DFT results

Cu2O2Pb (space group C2/c), r2SCAN-optimized structure
functional: DD-RSH-CAM with spin-orbit coupling
calculated Eg^dir: 1.93 eV
measured: band gap = 1.7 eV (powder, optical measurement)

mullite-type Bi2Fe4O9
functional: revPBE
calculated Eg^dir: 0.87 eV
measured: Bi2Fe4O9 (Pbam): smallest direct gap = 2.8 eV (film, optical)